Simulation summary

When Sr3PbTi2O9 (space group P-3m1) is calculated with PBE, the computed smallest direct gap is 2.831 eV.
We ran PBE+SOC on LiIn (space group Pm-3m) (remark: doubtful) and found that its density of states within about 0.2 eV of the Fermi level is 0.314 states/eV per atom.
We ran PBE+U on Sr6MnNb2O12 (space group C2/m) and found that its net magnetic moment is 0.2 μB per atom.
When BST50 (space group Amm2) (ε_biax = -2.4% in the (001) plane) is calculated with HSE06, the computed band gap is 3.5 eV. Measurements on Ba0.5Sr0.5TiO3 (alloy, Pm-3m) find an optical gap of 3.05 eV (film, spin-coated at 5500 rpm on Si, annealed at 850 C, Tauc plot from reflectance).
When HfSi5Ge6 (space group Cm) is calculated with PBE, the density is 4.508 g/cm³, the mean distance to the nearest neighbour is 2.439 Å, the lattice constant a is 13.44 Å, the lattice constant b is 3.989 Å, the lattice constant c is 11.45 Å and the β of the conventional cell is 115.2 °.
When FeTaSe2Te2 (space group P-6m2) is calculated with rVV10, the net magnetic moment is 0.3 μB per atom.
When MnSe2O6 (space group P21/c) (-1.5% uniaxial strain along [001]) is calculated with r2SCAN, the lattice constant a is 5.060 Å, the lattice constant b is 6.870 Å, the lattice constant c is 8.676 Å, the density is 4.112 g/cm³, the mean distance to the nearest neighbour is 1.742 Å and the shortest distance from Se to its first shell of neighbours is 1.718 Å. When MnSe2O6 (P21/c) is measured, a = 5.061, b = 6.66 Å (single crystal, single-crystal X-ray diffraction, on the paper's own axes).
When Ga8P5As3 (space group Pm) ((100) in-plane biaxial strain of +1.5%, no out-of-plane cell relaxation) is calculated with LDA, the computed band gap is 0.6 eV.
When WMoSi4 (space group Cmmm) (ε_biax = +1.5% in the (100) plane) is calculated with PET-OMAD-S (machine-learned potential), the lowest optical phonon at the zone centre (negative if imaginary) is 169.4 cm⁻¹.
When KCu4Se3 (space group P4/mmm) (-1.2% uniaxial strain parallel to [100]) is calculated with PBEsol, the volume is 19 Å³ per atom.
When ZnTiAg2 (space group Fm-3m) is calculated with PET-OMAD-S (machine-learned potential), the shear modulus (Hill average) is 32.49 GPa, the Young's modulus (Hill average) is 89.30 GPa, the elastic constant C11 is 129.6 GPa, the elastic constant C12 is 112.8 GPa, the elastic constant C44 is 72.79 GPa and the Poisson's ratio (Hill average) is 0.374.
When In5P2As2Sb (space group Imm2) is calculated with PET-MAD-S 1.6 (machine-learned potential), the lowest optical phonon at the zone centre (negative if imaginary) is 39.67 cm⁻¹.
We ran PBE+D3(BJ) on MgH4ZnO4 (space group P2/m) and found that its mean electron effective mass is 0.38 electron masses.
When FeSi-type ruthenium monosilicide (space group P2_13) is calculated with PBE, the formation energy is -0.6 eV per atom. Measurements on RuSi (phase not stated) find a formation enthalpy of -67 kJ/mol (298 K).
When Ga2AlSb3 (space group P3m1) is calculated with PBEsol+D3, the bulk modulus is 55 GPa.
When Cs2ZrI6 (space group Fm-3m) is calculated with PBEsol, the computed smallest direct gap is 1.687 eV.